Computed values

Compound & Symmetry & Case & measured & Method & Remark & Result \\
\hline
tetragonal Tl2BC2 & I4/mmm & - & - & PBEsol & - & ρ 9.864 g/cm³; nearest-neighbor distance averaged over all atoms 1.869 angstrom; unit-cell parameter a 3.658 angstrom; lattice parameter c 11.16 angstrom; mean distance d_avg of the 5 nearest atoms from the Tl site 2.572 angstrom \\
famatinite Cu3SbS4 & I-42m & - & volume 19.49 Å³/atom (diffraction) & MACE-MPA-0 (machine-learned potential) & - & cell volume per atom 19.9 A^3/atom \\
cubic MoBr6 (molybdenum bromide) & Im-3m & - & - & r2SCAN+rVV10 & - & computed minimum direct energy gap 1.036 eV \\
CaCuAlSb2 & P3m1 & -0.75% biaxial strain in the (0001) plane & - & PBEsol & - & unit-cell parameter a 4.356 angstrom; lattice parameter c 7.623 angstrom; ρ 4.960 g/cm³; nearest-neighbor distance averaged over all atoms 2.682 angstrom; shortest Sb–neighbor distance in the first coordination shell 2.529 angstrom; longest Sb–neighbour distance in the first coordination sphere 2.719 angstrom \\
orthorhombic Sn2BiTaO6 (tin bismuth tantalum oxide) & Pmm2 & - & - & r2SCAN+rVV10 & - & effective mass of electrons 0.66 m₀ \\
WMoO6 & P21/c & - & - & PBE & doubtful: it includes the strain energy of another functional's geometry & energy relative to the Cmm2 phase (form 1) 70.13 meV/atom \\
AlBN2 & P3m1 & +1.5% biaxial strain in the (0001) plane & - & PBEsol & - & elastic strain energy 5.991 meV/atom; ⟨σ∥⟩ (tension positive) 7.804 GPa \\
tetragonal InAl2P2As & I-4m2 & - & - & PET-OMat-S (machine-learned potential) & - & cell volume per atom 23.5 A^3/atom \\
trigonal TaAsBr & P-3m1 & - & - & PBE & doubtful: it includes the strain energy of another functional's geometry & formation enthalpy -0.36 eV atom⁻¹ \\
orthorhombic InCu3O2 (indium copper oxide) & Cmce & - & - & PBEsol & - & cell volume per atom 15.5 A^3/atom \\
orthorhombic cadmium germanium arsenide & Aem2 & - & CdGeAs2 (I-42d): formation enthalpy -0.168 eV/atom & r2SCAN+rVV10 & doubtful: it includes the strain energy of another functional's geometry & formation enthalpy -0.09 eV atom⁻¹ \\
rhombohedral In2SeS & R3m & - & - & PBE+D3 & without LO-TO splitting & highest phonon wavenumber at q = 0 (without LO–TO splitting) 261 1/cm \\
monoclinic AgInPBr & P2/m & - & - & PBEsol & - & shortest Br–neighbor distance in the first coordination shell 2.752 angstrom; longest Br–neighbour distance in the first coordination sphere 3.167 angstrom \\
Sn2PbSiGe4 & Pm & - & - & r2SCAN+rVV10 & - & formation enthalpy 0.16 eV atom⁻¹ \\
Al6N3P2As & P3m1 & - & - & PBEsol & - & electronic density of states near the Fermi level (within about 0.4 eV) 0.077 states/eV per atom \\
monoclinic ruthenium tetroxide & C2/c & at 2 GPa & - & r2SCAN+D3(BJ) & - & cell volume per atom 13.3 A^3/atom \\
trigonal LiBSe2 & P3m1 & - & - & revPBE+D3(BJ) & - & cell volume per atom 17.3 A^3/atom \\
ScTiAl2O6 & I-42m & at 5 GPa & - & LDA & - & computed VBM–CBM gap 0.00 eV \\
α-beryllium oxide & - & +3.6% biaxial strain in the (0001) plane & unstrained BeO (hexagonal, P63mc): a = 2.69, c = 4.37 Å; unstrained BeO (α, P63mc): density 3.01 g/cm³ & PBE & - & unit-cell parameter a 2.811 angstrom; lattice parameter c 4.348 angstrom; ρ 2.792 g/cm³; nearest-neighbor distance averaged over all atoms 1.660 angstrom; shortest O–neighbor distance in the first coordination shell 1.660 angstrom; longest O–neighbour distance in the first coordination sphere 1.703 angstrom \\
orthorhombic Li3Ag2F5 (lithium silver fluoride) & Immm & - & - & PET-MAD-S 1.6 (machine-learned potential) & - & cell volume per atom 10.6 A^3/atom \\
zinc-blende cadmium oxide & - & +1.5% biaxial strain in the (001) plane & - & WC & - & softest optical mode frequency at q = 0 (negative if unstable) 316.5 1/cm \\
germanium & - & - & volume 22.63 Å³/atom (298 K, diffraction) & GFN1-xTB (tight binding) & - & cell volume per atom 24.4 A^3/atom \\
orthorhombic intermetallic TiW & Cmme & - & - & optB88-vdW & - & electronic density of states near the Fermi level (within about 0.2 eV) 1.410 states/eV per atom; ⟨vF⟩ 2.914 10⁵ m/s \\
rhombohedral NaInF4 (sodium indium fluoride) & R-3m & - & - & PBEsol & - & effective mass of electrons 0.54 m₀ \\
ZnSn2O3 (zinc tin oxide) & - & atomically thin sheet & - & PBE & - & formation enthalpy -1.16 eV atom⁻¹ \\
hexagonal MoReS4 (molybdenum rhenium sulfide) & P-6m2 & - & - & LDA (VWN) & - & electronic density of states near the Fermi level (within about 0.2 eV) 0.612 states/eV per atom; maximum site-projected spin moment 0.000 μB \\
rhombohedral GeSi4C5 & R3m & - & - & GFN1-xTB (tight binding) & - & softest optical mode frequency at q = 0 (negative if unstable) 117.5 1/cm \\
RhPt3Al6 & P3m1 & - & - & PET-OMat-S (machine-learned potential) & - & G_VRH 67.76 GPa; aggregate Young's modulus Y (VRH) 176.5 GPa; C11 229.4 GPa; C12 108.6 GPa; C13 100.8 GPa; C33 260.1 GPa \\
monoclinic CoPtSi2 (cobalt platinum silicide) & P21 & - & - & PBEsol & - & electronic density of states near the Fermi level (within about 0.2 eV) 0.394 states/eV per atom \\
1T-SnSe2 & P-3m1 & -0.75% uniaxial strain along [0001] & - & PBE+D3(BJ) & - & elastic strain energy 0.149 meV/atom; uniaxial stress (tension positive) -0.206 GPa \\
zinc-blende InSb & F-43m & - & volume 34.12 Å³/atom (diffraction) & LAK & - & cell volume per atom 37.6 A^3/atom \\
trigonal AsGaN2 & P3m1 & - & - & PBEsol & - & cell volume per atom 14.4 A^3/atom \\